Si: the Si(001) surface with 1 C, 2 O and 3 H added, structure 01ff58 / our DFT code (PBEsol) / energy relative to the starting structure: -0.32 eV
NaCl-type barium selenide / r²SCAN+rVV10 / calculated bandgap energy: 2.3 eV [observed: band gap = 3.42 eV (NaCl type, single crystal, 2 K, indirect, X conduction band to Γ valence band)]
Rh-covered Ir(111) held at 160 °C under 10 Pa / our DFT code (PBE) / lowest ΔE for place exchange with the second layer: -0.02 eV / O + H barrier height: 1.04 eV / forward activation energy of the OH + H step: 0.81 eV / log₁₀(t$_{clean}$/s): -1.44
LaHfTa5Mo3 [P4/nmm] / r2SCAN meta-GGA / crystal density: 12.99 g/cc / N(E$_{F}$): 0.92 per eV per atom
Li2CuI3 [Imm2] / HSE06 hybrid DFT / calculated minimum direct energy gap: 4.02 eV
Al-doped SiGe (5% Ge, [Al] = 10^16.1 cm⁻³) grown at 580 °C / our DFT code (r²SCAN) / decimal logarithm of the hole number density per cubic centimetre: 16.10 / E$_{A}$ − E$_{V}$: 0.0321 eV / dopant chemical potential relative to saturation: -0.418 eV
As1 In1 Ni1 O6 [P-31c] / HSE06 hybrid DFT / calculated minimum direct energy gap: 3.14 eV
F–Si–O–Si(NH)–NH$_{2}$ dimer under −1% strain / DFT (PBE) / energy cost of strain and steric crowding: 0.64 eV per dimer / ionisation potential: 4.35 eV
1.4 um Al$_{4}$AsSb$_{3}$ (dopant conc. 2.2E+16 cm-3) / golden-rule ionisation rates on PBE orbitals with energies matched to HSE06 / electron ionisation threshold energy: 2.95 eV
Ag1 Ca2 Pd2 [Immm], (011) face / r2SCAN meta-GGA / surface energy per unit area: 1.0 J m⁻²
H2 O6 P2 Si1 [P-3] / r²SCAN+rVV10 / formation energy per atom: -2.0 eV per atom
AcSi2P2N7 [Pmn21], (111) surface / r2SCAN meta-GGA (remark: may be polar) / surface energy per unit area: 1.7 J m⁻²
F6 In1 Tl1 [R-3] / PET-OMat, on slabs that it relaxed and DFT didn't / mean surface energy γ of the equilibrium morphology, with slab geometries optimised by an ML potential alone: 0.50 J m⁻² / fraction of the equilibrium crystal shape covered by its dominant {hkl} family, from slabs relaxed only with a machine-learning potential: 27 % / equilibrium crystal shape (ECS) flatness with MLFF-only slab relaxation: 1.11 / equilibrium morphology elongation from slabs optimized solely with a machine-learned force field: 1 / sphericity Ψ of the Wulff construction from MLIP-relaxed slabs without DFT relaxation: 0.94
Al1 As2 Sc1 [P3m1] / HSE06+D3 / formation energy per atom: -0.8 eV per atom
{Lu12}[Al8](Al12)O48:Ce / VASP (PBE) / unit-cell parameter of the host: 11.956 Å / emission energy: 2.534 eV
Br1 Cl3 Pb1 [R3m], spin-unpolarized / rev-vdW-DF2 / calculated minimum direct energy gap: 1.48 eV
pyrite-type platinum dibismuthide / r²SCAN+rVV10 / mean atomic volume: 25 A^3/atom [observed: volume = 25.08 Å³/atom (diffraction)]
Ba3 O1 Sn1 [Imma], (100) face / r²SCAN+rVV10 / surface energy per unit area: 0.7 J m⁻²
Li2ZnCl4 [I4/mmm] / r2SCAN meta-GGA / mean atomic volume: 19 A^3/atom [observed: Li2ZnCl4 (Fd-3m): volume = 19.77 Å³/atom (diffraction)]
Br1 Cl1 O2 Y2 [P4mm] / HSE06+D3 / formation energy per atom: -3.3 eV per atom
molybdenum diselenide [P-62c] / optB86b-vdW / formation energy per atom: -0.7 eV per atom [observed: MoSe2 (P63/mmc): formation enthalpy = -234.2 kJ/mol (powder, 298.15 K, fluorine-combustion calorimetry)]
As1 Hf1 Si1 [Pnma] / r2SCAN meta-GGA / mean atomic volume: 18 A^3/atom
Al1 Na1 O6 Ti2 [R-3] / HSE06 hybrid DFT / calculated minimum direct energy gap: 5.01 eV
9R-barium metasilicate / r2SCAN meta-GGA / calculated minimum direct energy gap: 4.58 eV
MgCu2-type SrAl2 [Fd-3m] / DFT (PBE) / calculated bandgap energy: 0.0 eV
LaBiUO6 [P3m1] / r2SCAN meta-GGA / magnetic moment per atom: 0.0 μB/atom
Gd1 Li1 O2 [P2$_{1}$/m] / r2SCAN meta-GGA / calculated bandgap energy: 4.3 eV
Bi1 Ir1 O6 W1 [P312] / r2SCAN meta-GGA / crystal density: 9.56 g/cc / E$_{coh}$: 5.36 eV per atom
Ni2 Si2 Y1 [I4/mmm] / r2SCAN meta-GGA / crystal density: 5.89 g/cc / ΔE vs. competing phases: -69 meV per atom / E$_{coh}$: 5.43 eV per atom / N(E$_{F}$): 0.58 per eV per atom
10^19.86 cm⁻³ Li-doped ZnTe from growth at 1000 °C and anion share 0.5 / our DFT code (r²SCAN) / decimal logarithm of the hole number density per cubic centimetre: 19.72 / log10(compensating charge concentration [cm^-3]): 18.72 / decimal logarithm of the solubility in atoms per cubic centimetre: 20.59 / dopant chemical potential relative to saturation: -0.167 eV
hexagonal close-packed ruthenium, (0001) face / DFT (PBE) / E$_{vac}$ − E$_{F}$: 5.0 eV [observed: work function = 5.4 eV (hcp, single crystal, (0001) face)]
Nd1 Ni1 Si2 [Cmcm] / r2SCAN meta-GGA (remark: 4f levels left out) / calculated bandgap energy: 0.0 eV